Calculated properties

Crystal & Symmetry & System & Theory & Remark & Result & experiment \\
\hline
Zr2CoSi2 & C2/m & (20-1) surface & r2SCAN+rVV10 & - & surface energy σ 2.11 J/m2 & - \\
Sc6FeCu5 & Immm & - & r2SCAN & - & bulk modulus B 93 GPa & - \\
Ta2CuGa3 & P63/mmc & - & r2SCAN & - & ρ$_{calc}$ 12.01 g cm⁻³; energy above the lowest-energy combination of other phases -28 meV/atom; atomization energy per atom 5.00 eV atom⁻¹; total density of states (TDOS) at E$_F$ 0.17 per eV per atom & - \\
bismuth oxide (Bi$_4$O$_7$) & P$\bar{1}$ & - & r2SCAN & - & ρ$_{calc}$ 9.15 g cm⁻³; energy above the lowest-energy combination of other phases -13 meV/atom; atomization energy per atom 3.83 eV atom⁻¹ & - \\
lanthanum gallium selenide (LaGaSe$_2$) & Pm & - & HSE06+D3 & - & mean atomic volume 23.4 Å3/atom & - \\
CsCdP & P63/mmc & - & HSE06 & - & calculated E$_g$ 1.07 eV & - \\
rubidium iridium oxide (Rb$_4$IrO$_4$) & C2/m & (20$\bar{1}$) surface & RPBE & relaxed again to a c axis 7% longer than its try's & RPBE adsorption energy of OH -0.49 eV; RPBE adsorption energy of OOH 2.48 eV; DFT-RPBE adsorption energy of OH relative to that of OOH -2.973 eV & - \\
Cu2MgIn2S5 & C2221 & neutral S vacancy & r2SCAN+rVV10 & - & total magnetic moment difference (cell with one vacancy minus perfect cell) 0.00 μ_B & - \\
Zn$_2$GeSiP$_4$ & I$\bar{4}$ & cobalt at the silicon position (CoSi) & r2SCAN, against HSE06's band edges & - & donor level below the CBM 1.48 eV; acceptor charge transition level referenced to the VBM 0.83 eV; depth ΔE of the deepest defect level from the closer of E$_c$ and E$_v$ 0.83 eV & - \\
Ti2V4O9 & P-3c1 & neutral O vacancy & r2SCAN & - & total magnetic moment difference (cell with one vacancy minus perfect cell) 0.00 μ_B & - \\
Cu$_2$MgSiSeS$_3$ & Pmn2$_1$ & (110) surface & r2SCAN & - & surface energy σ 0.34 J/m2 & - \\
calcium vanadium oxide (Ca$_2$V$_2$O$_7$) & P$\bar{1}$ & - & DD-r2SCANH & - & smallest vertical gap relative to the band gap E$_g$, both from DD-r2SCANH 0.03 eV & - \\
In$_{24}$Al$_7$BN$_{32}$ & P1 & (1$\bar{1}$1) surface & r2SCAN & - & surface energy σ 1.43 J/m2 & - \\
NdCoAsH & P4/nmm & - & r2SCAN & - & bulk modulus B 96 GPa & - \\
PuRh$_3$ intermetallic & Pm$\bar{3}$m & - & r2SCAN & - & mean atomic volume 16.2 Å3/atom & volume = 16.11 Å³/atom (diffraction) \\
OsSbSe & P2$_1$/c & - & r2SCAN & - & mean atomic volume 20.2 Å3/atom & - \\
copper mercury oxide (Cu$_2$HgO$_4$) & P$\bar{1}$ & - & r2SCAN & with most of the surface rearranged & weighted surface energy of the Wulff shape 0.355 J/m2; proportion of the equilibrium particle surface occupied by the dominant facet type 42 %; degree of flatness of the equilibrium particle shape 2.59; elongation ratio of the Wulff shape 1.97; sphericity of the equilibrium crystal shape 0.67; formation energy of a 5 nm nanoparticle -0.431 eV atom⁻¹ & - \\
holmium hafnium germanide (HoHfGe) & P4/nmm & - & LDA & - & mean atomic volume 21.1 Å3/atom & - \\
Sc$_{11}$Ir$_4$In$_9$ intermetallic & Cmmm & - & r2SCAN+rVV10 & the magnetic order is undecided & maximum local moment m$_{max}$ 0.29 μ_B; saturation magnetization 0.02 T; absolute spin polarisation at the Fermi level 1 %; energetic preference for ferromagnetism over the lowest-lying alternative ordering 2 meV per magnetic atom & - \\
Er$_2$Co$_2$Sn intermetallic & Cmmm & - & r2SCAN & 4f moments left out & total magnetic moment per atom 0.00 μB/atom & - \\
beta-Cu$_2$V$_2$O$_7$ & - & - & r2SCAN & - & total magnetic moment per atom 0.00 μB/atom & - \\
Mo4N3 & Imm2 & interstitial B & r2SCAN & - & binding energy E$_b$ of one inserted B atom -1.16 eV; change in cell volume induced by one extra boron atom 7.7 Å³; Δμ$_{tot}$ of the cell upon incorporation of a single B atom 0.00 μ_B & - \\
barium mercury nickel fluoride (Ba$_8$HgNi$_7$F$_{32}$) & P1 & - & r2SCAN+U & - & bulk modulus B 61 GPa & - \\
Ho$_5$Tl$_4$ intermetallic & P6$_3$/mcm & (10$\bar{1}$0) surface & PBEsol & - & WF 3.95 eV & - \\